Ti₃Sn (No. 221); rev-vdW-DF2 (remark: doubtful); mean carrier speed at the Fermi energy 1.868 10⁵ m/s
TiMo (No. 129); PBEsol; density of states N(E) averaged over approximately E_F ± 0.2 eV 1.407 states/eV per atom; mean carrier speed at the Fermi energy 3.241 10⁵ m/s
ordered Ga₀.₃₇₅Al₀.₆₂₅P₀.₁₂₅As₀.₈₇₅ (No. 160), P = 4.5 GPa; r2SCAN; average volume per atom 21.4 Å³/atom
NbMoS₄, sheet; r2SCAN; theoretical VBM–CBM gap 0.00 eV
MnNi2Ga3 (P4/mmm), on the lattice of MnNi2Al3; PBEsol; Debye temperature (elastic) 372.6 K
BaSiP₂O₈ (No. 12), -1.6% isotropic strain within the (001) plane; r2SCAN; energy relative to the unstrained structure 6.314 meV atom⁻¹; direction-averaged in-plane stress σ_ip (positive for tension) -4.703 GPa
Pt₃Ni₄Cu (No. 139); rVV10 (remark: without LO-TO splitting); maximum zone-center phonon frequency (no LO-TO splitting) 234 cm^-1
ordered PbS₀.₄Se₀.₄Te₀.₂ (No. 12), uniaxial strain ε = -0.75% along [010]; GW (G0W0 from HSE06); theoretical VBM–CBM gap 0.83 eV
Mo₄CrMn₃ (No. 123); PET-OMat-S (machine-learned potential); minimum optical phonon frequency ω_min at the Γ point (imaginary modes negative) 79.00 cm^-1
SrAgSn (No. 189); r2SCAN+SOC; theoretical VBM–CBM gap 0.00 eV
ordered Rb₀.₅K₀.₅Br₀.₅I₀.₅ (No. 123); r2SCAN; theoretical minimum vertical band gap 4.685 eV
K₂Li₂HfTe₄ (No. 12); SCAN; average volume per atom 29.9 Å³/atom
CBrN (No. 129), P = 1 GPa; rVV10 (remark: without LO-TO splitting); maximum zone-center phonon frequency (no LO-TO splitting) 2191 cm^-1 [experimental value: CBrN (Pmmn) at ambient pressure: highest zone-centre phonon 2190 cm⁻¹ (polycrystal, 78 K, Raman)]
hematophanite-type Pb₄Fe₃O₈Br, P = 3 GPa; AM05; magnetic moment 0.75 Bohr magnetons per atom
GaSbO₄ (No. 13); r2SCAN; density ρ 6.673 g/cm³; mean NN distance 1.959 Å; unit-cell parameter a 4.550 Å; b-axis length 5.558 Å; lattice parameter c 5.029 Å; conventional unit-cell parameter β 90.69 degrees [experimental value: GaSbO4 (tetragonal, P42/mnm): density 6.57 g/cm³ (powder, from lattice parameters, X-ray density)]
CsCNS (No. 57); PBEsol; theoretical minimum vertical band gap 4.002 eV